Simulation summary

At the DFT-r2SCAN level, AlGaN₂ in R3̄m, no. 166 shows a calculated minimum direct band gap of 3.188 eV.

According to MS2, NbTe in P6̄m2, no. 187 has a V/N of 21.0 Å³/atom.

Measurements on Bi2OS2 (P4/nmm) find an optical gap of 0.99 eV (from a Tauc plot that assumes a direct transition, at an unstated temperature, by diffuse reflectance, on a powder). According to DFT (LDA), Bi₂OS₂ in P4/nmm, no. 129 has a calculated minimum direct band gap of 0.900 eV.

According to MACE-MPA-0 (machine-learned potential), GaCdSc₂ in Fm3̄m, no. 225 (remark: without LO-TO splitting) has a highest optical phonon frequency at Γ of 184 1/cm.

At the DFT-PBEsol level, ZnCdMg₂O₄ in P4̄m2, no. 115 (+0.5% uniaxial strain along [001]) (remark: without LO-TO splitting) shows a highest optical phonon frequency at Γ of 607 1/cm.

Experimentally, unstrained Si (diamond cubic, Fd-3m) has a highest zone-centre phonon of 520 cm⁻¹ (single crystal, micro-Raman). According to SevenNet-l3i5 (machine-learned potential), open-framework Si (Si24) (+1.6% uniaxial strain along [010], other dimensions held) (remark: without LO-TO splitting) has a highest optical phonon frequency at Γ of 421 1/cm.

According to r2SCAN+SOC, InCuZr in P6₃mc, no. 186 has a D(E) averaged from about 0.2 eV below to about 0.2 eV above EF of 0.266 states/eV per atom.

According to DFT-HSE06, InGa2AlAs4 in Pmm2 (+2.4% biaxial strain in the (100) plane, other dimensions held) has a calculated electronic band gap of 0.83 eV.

According to DFT-PBEsol, TiVGe₄ in C2/m, no. 12 has a θD from the mean sound velocity of 476.6 K.

According to PET-MAD-S 1.6+D3(BJ) (machine-learned potential), Fr2Rb2Ag4Te3Se in Cm has a polycrystalline shear wave velocity of 1.488 km s⁻¹ and a θD from the mean sound velocity of 151.5 K.

At the DFT-r2SCAN level, TaScMg in P3m1, no. 156 shows a D(E) averaged from about 0.2 eV below to about 0.2 eV above EF of 0.486 states/eV per atom, an average electron speed at the Fermi level of 3.252 10⁵ m/s, an isotropically averaged Drude plasma energy of 2.954 eV, a ħω_p,ab of 3.483 eV, a bare c-axis plasma frequency ωp,c of 1.384 eV and a mean ρ0 × λ over crystal directions of 25.21 10⁻¹⁶ Ω m².

At the DFT-PBEsol level, CaSn2Te3 in Immm (remark: doubtful: it relaxed to a cell whose proportions differ from the given one's by over 8%) shows a V/N of 31.5 Å³/atom.

At the PET-OMat-S (machine-learned potential) level, SrLi₂S₂ in P3̄m1, no. 164 shows a V/N of 20.6 Å³/atom.

According to DFT-r2SCAN, CuPO2 in I-42d has a formation enthalpy of -0.33 eV atom⁻¹.

At the SevenNet-0+D3(BJ) (machine-learned potential) level, CdKSbCl₆ in P312, no. 149 (-3% biaxial strain in the (0001) plane) shows a V/N of 29.8 Å³/atom.

According to SevenNet-l3i5 (machine-learned potential), Sn₃Ba₂O₈ in C2/m, no. 12 (+0.75% biaxial strain in the (001) plane) has a lowest zone-centre optic mode frequency (negative when imaginary) of 92.59 1/cm.

At the DFT-HSE06 level, Ag₂CaGe₂ in I4/mmm, no. 139 (-1% uniaxial strain along [110]) (remark: without LO-TO splitting) shows a highest optical phonon frequency at Γ of 265 1/cm.

According to DFT-PBEsol, YScAl2N4 in P4mm has a formation enthalpy of -1.44 eV atom⁻¹.

At the r2SCAN+rVV10 level, Ti5Zr in P-62m shows a V/N of 18.2 Å³/atom.

According to DFT-PBEsol, Al₂Ir₅La in I4/mmm, no. 139 has a formation enthalpy of -0.49 eV atom⁻¹.

At the PET-OMAD-S (machine-learned potential) level, Pb₂SSe in C2/m, no. 12 (-1% biaxial strain in the (001) plane) (remark: without LO-TO splitting) shows a highest optical phonon frequency at Γ of 198 1/cm.

According to DFT-r2SCAN, Al₂Pt₃PdZr₂ in P3m1, no. 156 has a room-temperature resistivity of 31.0 μΩ·cm.

According to DFT-HSE06, ferroselite (FeSe₂) has a calculated minimum direct band gap of 2.225 eV.

According to rSCAN, NbSi in Cmcm (remark: doubtful: it includes the strain energy of another functional's geometry) has a formation enthalpy of -0.60 eV atom⁻¹.